Crystal	Space group	Case	measured	Method	Remark	Result
Zr3GeO8	I-42m	temperature: 300	-	DFT-PBEsol	-	largest eigenvalue of the κl tensor at 300 K (Peierls–Boltzmann equation, DFT-PBEsol) 4.64 W m-1 K-1; average κL at 300 K without isotope scattering (PBEsol, phonon BTE) 4.36 W m-1 K-1; 4ph share of the total scattering rate of heat-carrying phonons in a PBEsol phonon BTE calculation at 300 K 8.3 %; MFP above which phonons contribute half of κL at 300 K from the Boltzmann transport equation with PBEsol 10.6 nm; a-axis lattice thermal conductivity at 300 K (BTE, PBEsol) 4.64 W m-1 K-1; lattice thermal conductivity along the b axis at 300 K from the Boltzmann transport equation with PBEsol 4.64 W m-1 K-1
chalcopyrite copper gallium ditelluride	-	temperature: 300	thermal conductivity 7.4 W/(m K) (300 K)	DFT-PBEsol	-	largest eigenvalue of the κl tensor at 300 K (Peierls–Boltzmann equation, DFT-PBEsol) 12.95 W m-1 K-1; average κL at 300 K without isotope scattering (PBEsol, phonon BTE) 13.22 W m-1 K-1; 4ph share of the total scattering rate of heat-carrying phonons in a PBEsol phonon BTE calculation at 300 K 17.1 %; MFP above which phonons contribute half of κL at 300 K from the Boltzmann transport equation with PBEsol 188.3 nm; a-axis lattice thermal conductivity at 300 K (BTE, PBEsol) 12.95 W m-1 K-1; lattice thermal conductivity along the b axis at 300 K from the Boltzmann transport equation with PBEsol 12.95 W m-1 K-1
wurtzite ZnS	P63mc	temperature: 300	ZnS (wurtzite, P63mc): thermal conductivity 27 W/(m K) (in the basal plane)	DFT-PBEsol	-	largest eigenvalue of the κl tensor at 300 K (Peierls–Boltzmann equation, DFT-PBEsol) 40.23 W m-1 K-1; average κL at 300 K without isotope scattering (PBEsol, phonon BTE) 43.05 W m-1 K-1; 4ph share of the total scattering rate of heat-carrying phonons in a PBEsol phonon BTE calculation at 300 K 27.8 %; MFP above which phonons contribute half of κL at 300 K from the Boltzmann transport equation with PBEsol 386.9 nm; a-axis lattice thermal conductivity at 300 K (BTE, PBEsol) 37.43 W m-1 K-1; lattice thermal conductivity along the b axis at 300 K from the Boltzmann transport equation with PBEsol 37.43 W m-1 K-1
Ru2Ge3	Pbcn	temperature: 300	-	DFT-PBEsol	-	largest eigenvalue of the κl tensor at 300 K (Peierls–Boltzmann equation, DFT-PBEsol) 2.81 W m-1 K-1; average κL at 300 K without isotope scattering (PBEsol, phonon BTE) 2.71 W m-1 K-1; 4ph share of the total scattering rate of heat-carrying phonons in a PBEsol phonon BTE calculation at 300 K 6.9 %; MFP above which phonons contribute half of κL at 300 K from the Boltzmann transport equation with PBEsol 26.1 nm; a-axis lattice thermal conductivity at 300 K (BTE, PBEsol) 2.36 W m-1 K-1; lattice thermal conductivity along the b axis at 300 K from the Boltzmann transport equation with PBEsol 2.75 W m-1 K-1
ordered AlSb0.5As0.5	I-42d	temperature: 300	-	DFT-PBEsol	-	largest eigenvalue of the κl tensor at 300 K (Peierls–Boltzmann equation, DFT-PBEsol) 30.80 W m-1 K-1; average κL at 300 K without isotope scattering (PBEsol, phonon BTE) 30.34 W m-1 K-1; 4ph share of the total scattering rate of heat-carrying phonons in a PBEsol phonon BTE calculation at 300 K 15.9 %; MFP above which phonons contribute half of κL at 300 K from the Boltzmann transport equation with PBEsol 377.2 nm; a-axis lattice thermal conductivity at 300 K (BTE, PBEsol) 30.80 W m-1 K-1; lattice thermal conductivity along the b axis at 300 K from the Boltzmann transport equation with PBEsol 30.80 W m-1 K-1
ordered Hg0.75Cd0.25Te	P-43m	temperature: 300	-	DFT-PBEsol	without scattering by electrons	largest eigenvalue of the κl tensor at 300 K (Peierls–Boltzmann equation, DFT-PBEsol) 1.28 W m-1 K-1; average κL at 300 K without isotope scattering (PBEsol, phonon BTE) 1.29 W m-1 K-1; a-axis lattice thermal conductivity at 300 K (BTE, PBEsol) 1.28 W m-1 K-1; lattice thermal conductivity along the b axis at 300 K from the Boltzmann transport equation with PBEsol 1.28 W m-1 K-1; phonon contribution to the thermal conductivity along c at 300 K (Peierls–Boltzmann equation, GGA-PBEsol) 1.28 W m-1 K-1
orthorhombic magnesium silicon nitride	Pna2_1	temperature: 300, grain: 1000	thermal conductivity 21.9 W/(m K) (ceramic)	DFT-PBEsol	-	largest eigenvalue of the κl tensor at 300 K (Peierls–Boltzmann equation, DFT-PBEsol) 55.09 W m-1 K-1; average κL at 300 K without isotope scattering (PBEsol, phonon BTE) 54.84 W m-1 K-1; 4ph share of the total scattering rate of heat-carrying phonons in a PBEsol phonon BTE calculation at 300 K 2.3 %; MFP above which phonons contribute half of κL at 300 K from the Boltzmann transport equation with PBEsol 194.8 nm; a-axis lattice thermal conductivity at 300 K (BTE, PBEsol) 47.92 W m-1 K-1; lattice thermal conductivity along the b axis at 300 K from the Boltzmann transport equation with PBEsol 55.09 W m-1 K-1
ordered Mg0.5Hg0.5Se	I-42d	temperature: 300, grain: 20	-	DFT-PBEsol	-	largest eigenvalue of the κl tensor at 300 K (Peierls–Boltzmann equation, DFT-PBEsol) 0.88 W m-1 K-1; average κL at 300 K without isotope scattering (PBEsol, phonon BTE) 0.82 W m-1 K-1; 4ph share of the total scattering rate of heat-carrying phonons in a PBEsol phonon BTE calculation at 300 K 37.2 %; MFP above which phonons contribute half of κL at 300 K from the Boltzmann transport equation with PBEsol 23.6 nm; a-axis lattice thermal conductivity at 300 K (BTE, PBEsol) 0.78 W m-1 K-1; lattice thermal conductivity along the b axis at 300 K from the Boltzmann transport equation with PBEsol 0.78 W m-1 K-1
zircon lutetium vanadate	-	temperature: 300	thermal conductivity 8 W/(m K) (single crystal, along c, undoped, approximate literature average)	DFT-PBEsol	-	largest eigenvalue of the κl tensor at 300 K (Peierls–Boltzmann equation, DFT-PBEsol) 7.06 W m-1 K-1; average κL at 300 K without isotope scattering (PBEsol, phonon BTE) 6.20 W m-1 K-1; 4ph share of the total scattering rate of heat-carrying phonons in a PBEsol phonon BTE calculation at 300 K 6.9 %; MFP above which phonons contribute half of κL at 300 K from the Boltzmann transport equation with PBEsol 24.0 nm; a-axis lattice thermal conductivity at 300 K (BTE, PBEsol) 5.77 W m-1 K-1; lattice thermal conductivity along the b axis at 300 K from the Boltzmann transport equation with PBEsol 5.77 W m-1 K-1
CdSbS2Br	C2/m	temperature: 300	-	DFT-PBEsol	-	largest eigenvalue of the κl tensor at 300 K (Peierls–Boltzmann equation, DFT-PBEsol) 1.40 W m-1 K-1; average κL at 300 K without isotope scattering (PBEsol, phonon BTE) 0.88 W m-1 K-1; 4ph share of the total scattering rate of heat-carrying phonons in a PBEsol phonon BTE calculation at 300 K 15.3 %; MFP above which phonons contribute half of κL at 300 K from the Boltzmann transport equation with PBEsol 5.8 nm; a-axis lattice thermal conductivity at 300 K (BTE, PBEsol) 0.66 W m-1 K-1; lattice thermal conductivity along the b axis at 300 K from the Boltzmann transport equation with PBEsol 1.40 W m-1 K-1
wurtzite cadmium monosulfide	-	temperature: 300	thermal conductivity 14 W/(m K) (greenockite, in the basal plane)	DFT-PBEsol	-	largest eigenvalue of the κl tensor at 300 K (Peierls–Boltzmann equation, DFT-PBEsol) 13.43 W m-1 K-1; average κL at 300 K without isotope scattering (PBEsol, phonon BTE) 13.22 W m-1 K-1; 4ph share of the total scattering rate of heat-carrying phonons in a PBEsol phonon BTE calculation at 300 K 36.9 %; MFP above which phonons contribute half of κL at 300 K from the Boltzmann transport equation with PBEsol 134.3 nm; a-axis lattice thermal conductivity at 300 K (BTE, PBEsol) 12.27 W m-1 K-1; lattice thermal conductivity along the b axis at 300 K from the Boltzmann transport equation with PBEsol 12.27 W m-1 K-1
La4NaS5	I4/m	temperature: 300	-	DFT-PBEsol	without scattering by electrons; metallic, and in good metals electrons carry most of the heat; the lattice part leaves out scattering by electrons, so may be too high	largest eigenvalue of the κl tensor at 300 K (Peierls–Boltzmann equation, DFT-PBEsol) 22.73 W m-1 K-1; average κL at 300 K without isotope scattering (PBEsol, phonon BTE) 16.58 W m-1 K-1; a-axis lattice thermal conductivity at 300 K (BTE, PBEsol) 13.45 W m-1 K-1; lattice thermal conductivity along the b axis at 300 K from the Boltzmann transport equation with PBEsol 13.45 W m-1 K-1; phonon contribution to the thermal conductivity along c at 300 K (Peierls–Boltzmann equation, GGA-PBEsol) 22.73 W m-1 K-1